First-principles data

Within PET-MAD-S 1.6 (machine-learned potential), In4GaN5 in R-3m is found to have a min. optical phonon freq. at Γ (imag. as negative) of 73.95 cm^-1. NiZrF6 in Fm-3m ((001) in-plane biaxial strain of -1.5%) was studied in PET-OMat-S (machine-learned potential), where its min. optical phonon freq. at Γ (imag. as negative) equals -66.70 cm^-1. SnVS3Se in P3m1 was studied in r²SCAN+D3(BJ), where its min. optical phonon freq. at Γ (imag. as negative) equals -41.75 cm^-1. BaCaPdCd in R3m was studied in MACE-MPA-0 (machine-learned potential), where its min. optical phonon freq. at Γ (imag. as negative) equals 51.84 cm^-1. Within DFT (PBEsol), Mg2Cd4S3Se3 in P3m1 ((0001) in-plane biaxial strain of +2%) is found to have a min. optical phonon freq. at Γ (imag. as negative) of 24.68 cm^-1. Within hybrid DFT (HSE06), Pt5Ga in Cmmm is found to have a min. optical phonon freq. at Γ (imag. as negative) of 86.79 cm^-1. Within PET-OMat-S+D3(BJ) (machine-learned potential), HgMg3Se3Te in P3m1 (+1.2% biaxial strain in the (11-20) plane) is found to have a min. optical phonon freq. at Γ (imag. as negative) of 22.28 cm^-1. GeClBr in C2/m (under an applied pressure of 1 GPa) was studied in rVV10, where its min. optical phonon freq. at Γ (imag. as negative) equals 47.22 cm^-1. Zr2TaRu6Al3 in Cmmm was studied in DFT (PBEsol), where its min. optical phonon freq. at Γ (imag. as negative) equals 108.7 cm^-1. Within Stillinger-Weber (force field), Zn6S2SeTe3 in P3m1 is found to have a min. optical phonon freq. at Γ (imag. as negative) of 35.76 cm^-1. LiBiS2 in R-3m ((0001) in-plane biaxial strain of -0.75%) was studied in DFT (PBEsol), where its min. optical phonon freq. at Γ (imag. as negative) equals 100.3 cm^-1, its mean electronic dielectric constant ε_∞ equals 10.09 and its n_∞ (orientational average) equals 3.177. SbSBr in C2/m (at 8 GPa) was studied in vdW-DF2, where its min. optical phonon freq. at Γ (imag. as negative) equals 50.83 cm^-1. CaBi2ZrO6 in R-3 was studied in DFT (r2SCAN), where its min. optical phonon freq. at Γ (imag. as negative) equals 72.75 cm^-1, its mean electronic dielectric constant ε_∞ equals 4.912, its n_∞ (orientational average) equals 2.216 and its signed birefringence (n_ε − n_ω) equals -0.004. Within r²SCAN+D3(BJ), H in Pa-3 (under an applied pressure of 3 GPa) (remark: doubtful: two programs disagree under rVV10) is found to have a min. optical phonon freq. at Γ (imag. as negative) of 148.8 cm^-1. Within MACE-MPA-0 (machine-learned potential), CaY2TiO6 in R3 is found to have a min. optical phonon freq. at Γ (imag. as negative) of 139.7 cm^-1. BAs in R-3m was studied in DFT (PBEsol), where its min. optical phonon freq. at Γ (imag. as negative) equals 120.4 cm^-1, its average κ_L at room temperature equals 202.5 W m⁻¹ K⁻¹, its κ_L (⊥ c, 300 K) equals 226.8 W m⁻¹ K⁻¹, its c-axis κ_lat at room temperature equals 153.8 W m⁻¹ K⁻¹ and its average κ_L at room temperature (isotopically pure) equals 206.4 W m⁻¹ K⁻¹. When BAs (F-43m) is measured, the thermal conductivity is 1320 W/(m K) (295 K) and the thermal conductivity is 1000 W/(m K). When BAs (zincblende, F-43m) is measured, the thermal conductivity is 1180 W/(m K) (single crystal, 298 K, isotopically pure 11B, highest of many spots, time-domain thermoreflectance). Within PET-OMAD-S (machine-learned potential), Rb2NaP in P63/mmc ((0001) in-plane biaxial strain of +1.5%) is found to have a min. optical phonon freq. at Γ (imag. as negative) of 54.27 cm^-1. Within hybrid DFT (HSE06), Zr2CO in R-3m is found to have a min. optical phonon freq. at Γ (imag. as negative) of 183.9 cm^-1. TiAuIn in F-43m was studied in PET-OMAD-S+D3(BJ) (machine-learned potential), where its min. optical phonon freq. at Γ (imag. as negative) equals 181.1 cm^-1. hexagonal Fe3Sn ((0001) in-plane biaxial strain of +1.2%) was studied in DFT (r2SCAN), where its min. optical phonon freq. at Γ (imag. as negative) equals 95.01 cm^-1. Within PET-MAD-S 1.6 (machine-learned potential), Mg3Se2Te in Imm2 is found to have a min. optical phonon freq. at Γ (imag. as negative) of 59.97 cm^-1. TaPt8 in I4/mmm (uniaxial [100] strain of +1.6%, laterally clamped) was studied in PET-OMat-S (machine-learned potential), where its min. optical phonon freq. at Γ (imag. as negative) equals 82.16 cm^-1. Sc2SbTe in P4/mmm was studied in WC, where its min. optical phonon freq. at Γ (imag. as negative) equals 25.65 cm^-1. Mg2HgPb in Fm-3m was studied in PET-MAD-S 1.6 (machine-learned potential), where its min. optical phonon freq. at Γ (imag. as negative) equals 49.35 cm^-1. Within DFT (r2SCAN), Ti4MoWC4 in Pm is found to have a min. optical phonon freq. at Γ (imag. as negative) of 129.5 cm^-1. HfZr3Se6Te2 in P3m1 was studied in rVV10, where its min. optical phonon freq. at Γ (imag. as negative) equals 15.95 cm^-1. Within DFT (PBEsol), wurtzite-stannite Cu2ZnSiS4 (uniaxial [001] strain of +2.25%, laterally clamped) is found to have a min. optical phonon freq. at Γ (imag. as negative) of 66.07 cm^-1. Lu4C3 in I-43d was studied in DFT (r2SCAN), where its min. optical phonon freq. at Γ (imag. as negative) equals 69.38 cm^-1. Within DFT (PBEsol), orthorhombic CsPbBr3 in Pnma (uniaxial [010] strain of -1.6%) is found to have a min. optical phonon freq. at Γ (imag. as negative) of 18.64 cm^-1, a mean electronic dielectric constant ε_∞ of 4.096 and a n_∞ (orientational average) of 2.024. Within DFT (r2SCAN), MgPd5 in Cmmm (at 3 GPa) is found to have a min. optical phonon freq. at Γ (imag. as negative) of 120.5 cm^-1. Within hybrid DFT (HSE06), CrB-type TaB (uniaxial [001] strain of +1.5%, laterally clamped) is found to have a min. optical phonon freq. at Γ (imag. as negative) of 162.0 cm^-1. WTaTiC3 in P-6 was studied in PET-OMat-S (machine-learned potential), where its min. optical phonon freq. at Γ (imag. as negative) equals 109.7 cm^-1.